Within HSE06 hybrid DFT, the zircon-type lutetium orthovanadate(110) surface in I41/amd, No. 141 (10.0 Å thick layer) is found to have a calculated smallest direct gap of 4.239 eV. In experiments on bulk LuVO4 (I41/amd), the band gap is 3.79 eV (normal-incidence reflectance maximum).
Within HSE06 hybrid DFT, rhodium(III) oxide (Rh2O3) in R-3c, No. 167 is found to have a calculated smallest direct gap of 2.684 eV. Experiment gives Rh2O3 (III, Pbca) a band gap of 1.2 eV.
the Pb3C2Ge(11-20) surface in P3m1, No. 156 (4.0 Å thick layer) was studied in DFT (PBEsol), where its calculated smallest direct gap equals 0.648 eV.
the B1 magnesium oxide(110) surface (6.0 Å thick layer) was studied in DFT (PBEsol), where its calculated smallest direct gap equals 1.922 eV. In experiments on bulk MgO (Fm-3m), the band gap is 7.7 eV (direct, optical).
A (11-20) slab of zinc silicon nitride (ZnSiN2) in R-3m, No. 166 (5.7 Å thick layer) was studied in DFT (PBE), where its calculated smallest direct gap equals 1.082 eV.
Within PBE+D3(BJ), InAgGe2O6 in R-3, No. 148 is found to have a calculated smallest direct gap of 1.115 eV.
rucklidgeite (Bi2PbTe4) was studied in HSEsol, where its calculated smallest direct gap equals 0.904 eV.
Within PBE+D3(BJ), In3Se2S in Cm is found to have a calculated smallest direct gap of 0.444 eV.
Ge5Si in P3m1, No. 156 was studied in HSE06 hybrid DFT, where its calculated smallest direct gap equals 0.805 eV.
Within revPBE, the (010) surface of HfTiO4 in P21212 (7.6 Å film) is found to have a calculated smallest direct gap of 2.665 eV.
A two-dimensional structure of cadmium chloride (CdCl2) in R-3m, No. 166 (2-layer stack) was studied in HSE06@PBE, where its calculated smallest direct gap equals 5.027 eV. Experiment gives bulk CdCl2 (R-3m) a band gap of 6.4 eV (single crystal, near-normal-incidence reflectance).
A (100) slab of yttrium tantalate (YTaO4) in P21, No. 4 (5.1 Å thick layer) was studied in DFT (PBE), where its calculated smallest direct gap equals 3.131 eV. Experimentally, bulk YTaO4 (C2/c) has a band gap of 5.0 eV (transmittance).
Within PBE0@PBE, cubic K2SiF6 in Fm-3m is found to have a calculated smallest direct gap of 10.59 eV. In experiments on it, the optical gap is 9.6 eV (powder, 7.3 K, exciton peak in synchrotron VUV luminescence excitation spectrum).
A two-dimensional structure of lead(II) oxide (PbO) in Pmn21, No. 31 (4-layer stack) was studied in HSE06@PBE, where its calculated smallest direct gap equals 2.758 eV. In experiments on bulk PbO (P4/nmm), the smallest direct gap is 2.84 eV (300 K, optical absorption).
Within DFT (PBE), the (100) surface of CaMgH4 in P21/m (5.8 Å film) is found to have a calculated smallest direct gap of 3.242 eV.
Within BLYP+D3, ordered In0.5Al0.5N in Cm, No. 8 is found to have a calculated smallest direct gap of 1.446 eV. In experiments on In0.5Al0.5N (alloy, wurtzite, P63mc), the optical gap is 2.56 eV (film, sputtered on sapphire, degenerate n-type 10^20-10^21 cm-3, Burstein-Moss shifted).
Within GLLB-SC, MoSTe in P-3m1, No. 164 is found to have a calculated smallest direct gap of 1.424 eV.
Within r²SCAN+D4, GaIn3Se3S in Cm, No. 8 is found to have a calculated smallest direct gap of 0.904 eV.
the cotunnite-type barium bromide(001) surface (14.8 Å thick layer) was studied in PBE0@PBE, where its calculated smallest direct gap equals 6.316 eV.
Within DFT (PBE), the cubic titanium disulfide(001) surface in Fd-3m, No. 227 (4.8 Å thick layer) is found to have a calculated smallest direct gap of 0.922 eV.
Within r2SCAN meta-GGA, cubic indium phosphide in F-43m, No. 216 is found to have a calculated smallest direct gap of 1.029 eV. As measured, it has a band gap of 1.35 eV (cubic (-43m)).
A two-dimensional structure of MoSeTe in P63mc, No. 186 (3-layer stack) was studied in PBE+D3(BJ), where its calculated smallest direct gap equals 0.323 eV.
Within r²SCAN+rVV10, a sheet of HfSnS2Se2 in P2/m (1 layer) is found to have a calculated smallest direct gap of 1.273 eV.
Within HSE06 hybrid DFT, LiScS2 in R-3m is found to have a calculated smallest direct gap of 3.660 eV.
The (10-10) surface of Al6SbAs5 in P31m (12.2 Å film) was studied in HSE06@PBE, where its calculated smallest direct gap equals 2.086 eV.
Within HSE06@PBE, a (11-20) thin film of AlGa2As3 (approx. thickness: 8 Å, orientation: {110} (parent cubic basis), substitution: Sb for outermost As) is found to have a calculated smallest direct gap of 1.527 eV.
A sheet of 10H-PbI2 in P3m1 (1 layer) was studied in HSE06@PBE, where its calculated smallest direct gap equals 3.588 eV. In experiments on PbI2 (R-3m), the band gap is 2.8 eV (film, 2 layers, scanning tunnelling spectroscopy).
Within r2SCAN meta-GGA, a two-dimensional structure of aluminum monoselenide (AlSe) in C2/m, No. 12 (4-layer stack) is found to have a calculated smallest direct gap of 2.588 eV.
Within HSE06@PBE, the Al2YN3(110) surface in Cmc21, No. 36 (10.0 Å thick layer) is found to have a calculated smallest direct gap of 3.080 eV.
Within optB88-vdW, a two-dimensional structure of Pb4AgO4Cl in P4/n, No. 85 (2-layer stack) is found to have a calculated smallest direct gap of 2.611 eV.
Within HSE06@PBE, high-temperature clinoenstatite (MgSiO3) in C2/c is found to have a calculated smallest direct gap of 6.517 eV. Measurements on MgSiO3 (enstatite, Pbca) find a band gap of 8.8 eV (300 K, normal-incidence specular reflectance).
Within PBE+D3(BJ), a sheet of BiSb3Te6 in Pm (2 layers) is found to have a calculated smallest direct gap of 0.451 eV. In the lab, bulk BiSb3Te6 (alloy, R-3m) shows a band gap of 0.17 eV (FTIR absorption edge).